YPS (P21/m), no spin
functional: r²SCAN
volume: 19.7 Å³/atom

Na2BeSnS4 (I-4, No. 82)
functional: r²SCAN+rVV10
volume: 22.0 Å³/atom

LaV2Ru2Ge (Cmcm)
functional: r²SCAN+rVV10
volume: 17.7 Å³/atom

ErScNi4 (F-43m)
functional: GGA-PBE
volume: 14.4 Å³/atom

ThBC (C2/m)
functional: r²SCAN
volume: 15.2 Å³/atom

Na2BeO2 (Ibam, No. 72)
functional: r²SCAN
volume: 10.1 Å³/atom
observed: Na2BeO2 (P21): volume = 11.89 Å³/atom (diffraction)

chalcopyrite AgInTe2
functional: GGA-PBE
volume: 35.0 Å³/atom
observed: volume = 33.02 Å³/atom (diffraction)

Sr2VMoO6 (Fmm2, No. 42)
functional: r²SCAN+U
volume: 12.2 Å³/atom

Ti4MnBeSi2 (I4/mcm)
functional: r²SCAN
volume: 14.2 Å³/atom

Sc3Au4C (Immm, No. 71)
functional: r²SCAN
volume: 17.7 Å³/atom

ordered Cs0.1Na0.9LuO2 (I-4, No. 82)
functional: HSE
volume: 13.4 Å³/atom

PbS2 (I4/mcm, No. 140)
functional: r²SCAN+rVV10
volume: 23.4 Å³/atom

Rb2FeBr4 (P-1, No. 2)
functional: r²SCAN+U
volume: 36.7 Å³/atom

Na7Ca4Bi5 (I-4, No. 82)
functional: r²SCAN
volume: 33.2 Å³/atom

RuReCl6 (Pnnm, No. 58)
functional: r²SCAN+rVV10
volume: 23.2 Å³/atom

NiCoTe2 (P-3m1, No. 164)
functional: GGA-PBE
volume: 18.1 Å³/atom

Rb2CuVS4 (Fddd)
functional: r²SCAN+rVV10
volume: 25.9 Å³/atom
observed: volume = 26.55 Å³/atom (293 K, diffraction)

RbPd2Br5 (C2/c, No. 15)
functional: r²SCAN+rVV10
volume: 28.9 Å³/atom

Ho4B2O9 (P1, No. 1)
functional: GGA-PBE
volume: 12.7 Å³/atom

InNb2CTe2 (P-3m1, No. 164)
functional: r²SCAN
volume: 21.4 Å³/atom

LuZrBi (I4/mmm, No. 139)
functional: r²SCAN
volume: 25.6 Å³/atom

epsilon-Au3In
functional: r²SCAN
volume: 18.4 Å³/atom
observed: volume = 17.98 Å³/atom (diffraction)

CdCrO3(SO4) (P-1, No. 2)
functional: r²SCAN
volume: 17.0 Å³/atom

Na3VO4 (Pmn21, No. 31)
functional: r²SCAN
volume: 14.6 Å³/atom

Ca4Ga3 (P4/mmm)
functional: r²SCAN
volume: 27.9 Å³/atom

Eu6N3Br2F (P-3m1, No. 164)
functional: r²SCAN+rVV10
volume: 20.2 Å³/atom

YCo (P63/mmc, No. 194)
functional: r²SCAN
volume: 20.4 Å³/atom

CdHfBr6 (P-31c)
functional: r²SCAN+rVV10
volume: 30.8 Å³/atom

Na2MnFeO4 (P2/c)
functional: r²SCAN
volume: 10.5 Å³/atom

tetragonal spinel CdV2O4
functional: GGA-PBE
volume: 11.8 Å³/atom
observed: CdV2O4 (Fd-3m): volume = 11.74 Å³/atom (diffraction)

LuPaRh2 (P21/m)
functional: r²SCAN
volume: 20.7 Å³/atom

Na2CdO2 (I41/acd, No. 142)
functional: r²SCAN
volume: 14.2 Å³/atom